Simulation summary

CHGNet 0.3.0 (machine-learned potential) predicts that rutile SnO2 (P42/mnm) has a volume of 13 Å³ per atom. Experiment gives it a volume of 11.92 Å³/atom (diffraction).

DFT (LDA) predicts that Al8CaY (Cmmm, orthorhombic) has a volume of 20 Å³ per atom.

DFT-PBEsol gives VW (Cmmm, orthorhombic) (-2% biaxial strain in the (001) plane) a volume of 14 Å³ per atom.

DFT-r2SCAN gives β-mercury sulfide (F-43m, cubic) a volume of 26 Å³ per atom. In experiments on it, the volume is 25.05 Å³/atom (diffraction).

PET-OMAD-S (machine-learned potential) predicts that TiGeSi (C2/c) (+1.5% uniaxial strain along [100]) has a volume of 15 Å³ per atom.

DFT-r2SCAN gives orthorhombic lead chloride (+0.75% biaxial strain in the (010) plane) a volume of 27 Å³ per atom. Experimentally, unstrained PbCl2 (Pnma) has a volume of 25.91 Å³/atom (diffraction).

DFT-PBEsol predicts that FeMnNi6 (P4/mmm, tetragonal) (at 10 GPa) has a volume of 10 Å³ per atom.

DFT (LDA) predicts that hafnium diselenide (P63/mmc, hexagonal) has a volume of 24 Å³ per atom.

DFT-PBE predicts that Cl5Cs2ISn (I4mm, tetragonal) has a volume of 37 Å³ per atom.

MACE-MPA-0 (machine-learned potential) gives O6Pb2SnTi (P4/mmm, tetragonal) a volume of 13 Å³ per atom.

DFT-PBEsol predicts that GaInTe2 (I222, orthorhombic) (-1.2% biaxial strain in the (001) plane) has a volume of 28 Å³ per atom.

PET-OMAD-S (machine-learned potential) predicts that AlAs2Ga (Pmn21, orthorhombic) has a volume of 23 Å³ per atom.

DFT-r2SCAN predicts that CuBiO2 (R-3m) has a volume of 13 Å³ per atom.

DFT-PBEsol gives Sn2PbSi5 (Cmm2) a volume of 25 Å³ per atom.

DFT-PBE gives PSe3Sr (P21/c, monoclinic) (+0.75% biaxial strain in the (001) plane) a volume of 28 Å³ per atom. Experiment gives unstrained PSe3Sr (P21/c) a volume of 26.68 Å³/atom (diffraction).

DFT (LDA) predicts that protoenstatite (magnesium metasilicate) (-3% biaxial strain in the (010) plane) has a volume of 10 Å³ per atom. In experiments on unstrained MgSiO3 (Pbcn), the volume is 10.75 Å³/atom (diffraction).

GFN1-xTB (tight binding) predicts that AlB3N4 (Pmm2, orthorhombic) (at 3 GPa) has a volume of 10 Å³ per atom.

DFT-PBEsol predicts that Mg4S2SeTe (Imma, orthorhombic) (Imma order with 46% unlike pairs) has a volume of 20 Å³ per atom.

EAM (force field) gives Cu3Ni2 (C2/m, monoclinic) (-3% biaxial strain in the (001) plane) a volume of 11 Å³ per atom.

DFT-PBE predicts that TbFe4Sb8 (I4/mmm) has a volume of 22 Å³ per atom.

PET-OMAD-S (machine-learned potential) predicts that TiO2 (P3121) has a volume of 20 Å³ per atom. When TiO2 (P42/mnm) is measured, the volume is 10.39 Å³/atom (300 K, diffraction).

DFT (LDA) predicts that CaMg2PBi (P3m1) has a volume of 24 Å³ per atom.

PBE+D3 predicts that GaIn3P4 (P-4m2, tetragonal) (+1.6% biaxial strain in the (001) plane) has a volume of 25 Å³ per atom.

DFT-r2SCAN gives Ba2SrTi3O9 (P4/mmm) (+1% uniaxial strain along [001]) a volume of 13 Å³ per atom.

DFT-r2SCAN gives F2In2O5Pb3 (I4/mmm, tetragonal) a volume of 16 Å³ per atom.

MACE-MPA-0 (machine-learned potential) gives SiSn (P-6m2, hexagonal) a volume of 28 Å³ per atom.

rigid-ion Morse (force field) predicts that ZrGeO4 (I-4m2) (+4.5% biaxial strain in the (110) plane) (remark: doubtful: it relaxed to a cell whose proportions differ from the given one's by over 8%) has a volume of 13 Å³ per atom. Experimentally, unstrained ZrGeO4 (I41/a) has a volume of 10.41 Å³/atom (diffraction).

MACE-MPA-0+D3(BJ) (machine-learned potential) gives GaAl2N3 (P63mc) a volume of 11 Å³ per atom.

DFT-PBE predicts that B2 CuY has a volume of 21 Å³ per atom.

DFT-PBE predicts that Re2Ta (I4/mmm, tetragonal) has a volume of 16 Å³ per atom.

DFT-r2SCAN gives Cd2MgTe4Zn (Pm, monoclinic) (at 6 GPa) a volume of 30 Å³ per atom.

PBE+D3(BJ) predicts that GeSSe (P3m1, trigonal) (-0.5% uniaxial strain along [1-100]) has a volume of 21 Å³ per atom.